First-principles data

## Ba2F12TaY in C222, No. 21, uniaxial [010] strain of +2%, laterally clamped
HSE06@PBE results
calculated band gap: 7.34 eV

## HfSi5C6 in P3m1
PBE results
average electron effective mass: 0.90 m_0

## Ge2N4Si in Cc, No. 9, -3% biaxial strain parallel to (010)
PBEsol results
longest Si bond length in the first coordination shell: 1.755 Å
relative change in the (010) interplanar spacing: 1.881 %

## α-germanium telluride
PET-OMAD-S (machine-learned potential) results
arithmetic mean of the Voigt and Reuss shear moduli: 27.52 GPa
Hill-averaged Young's modulus: 67.17 GPa
stiffness matrix element C11: 88.27 GPa
stiffness matrix element C12: 20.10 GPa
stiffness matrix element C13: 27.53 GPa
stiffness matrix element C33: 46.53 GPa
measured: shear modulus 20 GPa (resonant ultrasound spectroscopy at room temperature), Young's modulus 58.5 GPa (rhombohedral, ceramic, 300 K, derived from ultrasonic sound velocities)